Calculated properties

| Formula | Space group | System | experiment | Functional | Remark | Volume [Å³/atom] |
|---|---|---|---|---|---|---|
| cubic cesium lead tribromide | Pm-3m, no. 221 | - | volume = 40.45 Å³/atom (diffraction) | vdW-DF-cx | - | 41.5 |
| diamond (carbon) | - | +0.5% (111) biaxial strain | unstrained C (Fd-3m): volume = 5.67 Å³/atom (303 K, diffraction) | r2SCAN+D3(BJ) | - | 5.7 |
| ScFeRh | Imma, no. 74 | -1.5% (001) biaxial strain | - | DFT (PBE) | - | 15.2 |
| Fe7NiB4 | Amm2, no. 38 | at 10 GPa | - | DFT (PBE) | - | 8.6 |
| AgAu3Cu2Sn2 | Pm, no. 6 | +1.5% (001) biaxial strain | - | DFT (PBE) | - | 18.8 |
| TeMoO6 | P4mm | - | - | SevenNet-0 (machine-learned potential) | - | 14.2 |
| TaNbAsP | Pmm2, no. 25 | +0.8% strain applied along the [010] axis | - | PET-OMAD-S (machine-learned potential) | - | 16.4 |
| ordered Zr0.25Ti0.75Si | Pm, no. 6 | -3.6% strain applied along the [100] axis | - | DFT (LDA) | - | 14.7 |
| cubic strontium zirconium oxide | - | - | SrZrO3 (Pnma): volume = 13.79 Å³/atom (diffraction) | WC | - | 14.0 |
| Ta2CrMoP4 | Pm | - | - | DFT (PBE) | doubtful | 14.9 |
| zinc-blende Si0.5Ge0.5 | - | - | - | DFT (r2SCAN) | - | 21.5 |
| Rb4SnO4 | P-1, no. 2 | +3% strain applied along the [100] axis | unstrained Rb4SnO4 (P-1): volume = 22.45 Å³/atom (293 K, diffraction) | WC | - | 22.4 |
| PtIrAl | P3m1, no. 156 | - | - | DFT (PBEsol) | - | 14.2 |
| Ti2ZrCN2 | I4/mmm, no. 139 | -3% (110) biaxial strain | - | DFT (r2SCAN) | - | 10.3 |
| Cu2Mn2OF6 | Fd-3m | - | - | PBE+U | - | 12.5 |
| ZrNb5 | P2/m, no. 10 | +1.5% strain applied along the [010] axis | - | MACE-MPA-0 (machine-learned potential) | - | 19.0 |